Task: estimate the HSE06 result for ordered K0.8Na0.2At(11-20) [R-3m] (5.0 Å film).
Answer: ionization energy 5.96 eV

Q: What does r2SCAN give for Mg5Y(10-10) [R32] (6.4 Å film)?
A: The density of states within about 0.2 eV of the Fermi level is 0.772 states/eV per atom.

Task: estimate the HSE06 result for Na4InBr5(100) [I4/m] (9.6 Å film).
Answer: calculated smallest direct gap 3.989 eV

Task: estimate the r2SCAN+D3(BJ)-ATM result for zinc-blende BeTe.
Answer: calculated widest gap near the Fermi level 2.340 eV and calculated gap between filled and empty levels 2.340 eV
Experimentally, it has a band gap of 2.7 eV (zincblende).